[PET-MAD-S 1.6+D3(BJ) (machine-learned potential)] LiZrPdAl in F-43m: bulk modulus K = 117 GPa
[DFT-LDA] CsScCdI6 in No. 149: bulk modulus K = 14 GPa
[PET-OMAD-S (machine-learned potential)] Cd6Ga2N in Fm-3m: bulk modulus K = 67 GPa
[DFT (PBEsol)] Hg4S2SeTe in No. 156: bulk modulus K = 51 GPa
[DFT (PBEsol)] In2AlAs3 in Cm: bulk modulus K = 60 GPa
[DFT (PBEsol)] SnO2 in No. 70: bulk modulus K = 152 GPa; vs measured: SnO2 (P42/mnm): bulk modulus 212.3 GPa (single crystal, 298 K, ultrasonic pulse superposition)
[SOGGA] CaNiC in No. 131: bulk modulus K = 103 GPa
[DFT (PBEsol)] Pd2Ni4AgAuSn4 in Immm: bulk modulus K = 128 GPa
[hybrid DFT (HSE06)] ScRhNiZn in No. 216: bulk modulus K = 147 GPa
[hybrid DFT (HSE06)] TiNbZr4Zn6 in No. 139: bulk modulus K = 117 GPa
[DFT (PBEsol)] KNbS2 in No. 187: bulk modulus K = 78 GPa
[DFT (PBEsol)] Mo3AlGa2Sb3 in Fmm2: bulk modulus K = 155 GPa
[DFT (PBEsol)] V6CrMo3 in No. 38: bulk modulus K = 228 GPa
[DFT (PBEsol)] Ca6AgAuGa4 in I4/mmm: bulk modulus K = 44 GPa
[DFT (PBEsol)] Ti3Ir2ZnGaAl2 in No. 38: bulk modulus K = 168 GPa
[DFT (PBEsol)] beta-Y2Si2O7 in C2/m: bulk modulus K = 145 GPa; vs measured: Y2Si2O7 (γ, P21/c): bulk modulus 112 GPa (ceramic)
[N12] Sr3AsCl3 in Pm-3m: bulk modulus K = 33 GPa
[DFT (PBEsol)] ScWV4 in No. 216: bulk modulus K = 178 GPa
[PET-OMAD-S (machine-learned potential)] YHfN2 in R-3m: bulk modulus K = 202 GPa
[SevenNet-l3i5 (machine-learned potential)] Ba2AuO4 in I4/mmm: bulk modulus K = 93 GPa
[DFT (PBEsol)] Mg3RhCu2 in P-3m1: bulk modulus K = 92 GPa
[DFT (PBEsol)] Zr2PtAl3 in No. 65: bulk modulus K = 131 GPa
[DFT (PBEsol)] ScPd5S in No. 123: bulk modulus K = 167 GPa
[PET-OMat-S (machine-learned potential)] GaIn3As2PSb in No. 8: bulk modulus K = 49 GPa
[PET-OMat-S (machine-learned potential)] V2TiO5 in No. 63: bulk modulus K = 173 GPa
[B3LYP] MgK2ZnH6 in No. 225: bulk modulus K = 40 GPa
[DFT (r2SCAN)] NaICl in No. 1: bulk modulus K = 13 GPa
[hybrid DFT (HSE06)] V2CuSi in P4/mmm: bulk modulus K = 196 GPa
[DFT (r2SCAN)] BaBe2N2 in No. 140: bulk modulus K = 105 GPa
[DFT-LDA] GeSnSSe in Cm: bulk modulus K = 39 GPa
[PET-OMAD-S (machine-learned potential)] InGa3N4 in No. 215: bulk modulus K = 165 GPa
[DFT (PBEsol)] WAl in No. 227: bulk modulus K = 213 GPa